SnGe (Pmma), +1.6% uniaxial strain along [100]
functional: PBE
near-Fermi-level density of states (DOS, window half-width ≈ 0.2 eV): 0.099 states/eV per atom

Zn<sub>2</sub>Al<sub>5</sub> (C2/m), +3% biaxial strain in the (001) plane, other dimensions held
functional: r2SCAN
near-Fermi-level density of states (DOS, window half-width ≈ 0.2 eV): 0.352 states/eV per atom
avg. in-plane stress (+ = tension): 5.281 GPa

rock-salt LaAs (Fm-3m), +4.5% biaxial strain in the (001) plane
functional: revPBE
remark: doubtful
near-Fermi-level density of states (DOS, window half-width ≈ 0.2 eV): 0.056 states/eV per atom

MnFe<sub>2</sub>Co (C2/m), -1.2% uniaxial strain along [100]
functional: PBE
near-Fermi-level density of states (DOS, window half-width ≈ 0.2 eV): 1.016 states/eV per atom
spin polarisation of the electronic states near the Fermi level: 33.52 %
largest atomic spin magnetic moment: 2.418 Bohr magnetons
E<sub>strained</sub> − E<sub>unstrained</sub>: 1.344 meV atom⁻¹
uniaxial stress (+ tensile, − compressive): -3.293 GPa

CsMn<sub>2</sub>P<sub>2</sub> (I4/mmm), -2.25% biaxial strain in the (110) plane
functional: PBE
near-Fermi-level density of states (DOS, window half-width ≈ 0.2 eV): 0.648 states/eV per atom
spin polarisation of the electronic states near the Fermi level: -66.50 %
largest atomic spin magnetic moment: 1.866 Bohr magnetons
E<sub>strained</sub> − E<sub>unstrained</sub>: 8.800 meV atom⁻¹
avg. in-plane stress (+ = tension): -2.951 GPa
observed: CsMn2P2 (I4/mmm): ordered moment = 2.94 μB (for Mn, at 3.5 K, by neutron diffraction, on a powder)

VTa2NbC4 (Pmm2), -2.25% uniaxial strain along [100], other dimensions held
functional: LDA
remark: doubtful: the average over energy may be far from the value at the Fermi level itself, and can even change the other way
near-Fermi-level density of states (DOS, window half-width ≈ 0.2 eV): 0.384 states/eV per atom

Mg5In (P-62m), +2.4% biaxial strain in the (0001) plane
functional: PBE
remark: doubtful
near-Fermi-level density of states (DOS, window half-width ≈ 0.2 eV): 0.423 states/eV per atom
E<sub>strained</sub> − E<sub>unstrained</sub>: 5.021 meV atom⁻¹

Pt2Mo-type VNi<sub>2</sub>, -1% biaxial strain in the (100) plane
functional: LDA
remark: doubtful: the average over energy may be far from the value at the Fermi level itself, and can even change the other way
near-Fermi-level density of states (DOS, window half-width ≈ 0.2 eV): 0.831 states/eV per atom

TaVMoC<sub>2</sub> (R3m)
functional: WC
near-Fermi-level density of states (DOS, window half-width ≈ 0.2 eV): 0.650 states/eV per atom

WHfSi<sub>2</sub> (P-6m2), on the lattice of WTiSi2
functional: PW91
near-Fermi-level density of states (DOS, window half-width ≈ 0.2 eV): 0.400 states/eV per atom
average band velocity magnitude at E<sub>F</sub>: 4.830 10⁵ m/s

Sn<sub>4</sub>O<sub>5</sub> (I4/m)
functional: r2SCAN+rVV10
near-Fermi-level density of states (DOS, window half-width ≈ 0.2 eV): 0.397 states/eV per atom

TiWRu2 (P4/mmm), +3% biaxial strain in the (001) plane
functional: PW91
near-Fermi-level density of states (DOS, window half-width ≈ 0.2 eV): 0.859 states/eV per atom
average band velocity magnitude at E<sub>F</sub>: 3.457 10⁵ m/s